DFT results

Crystal; Space group; Case; Method; Calculated energy gap [eV]; experimental value
(11-20) B2NP surface; R3m, No. 160; 4.3 Å film; PBE; 0.00; -
SnBiSbTe4; R3m, No. 160; 2D sheet, 2 layers; r2SCAN+rVV10; 0.57; -
zirconium titanate (ZrTiO4); P21, No. 4; -; LDA; 2.58; ZrTiO4 (alloy, Pbcn): band gap = 3.65 eV (diffuse reflectance at room temperature)
Mg2CdZnO4; Cm; -; HSE06; 2.68; -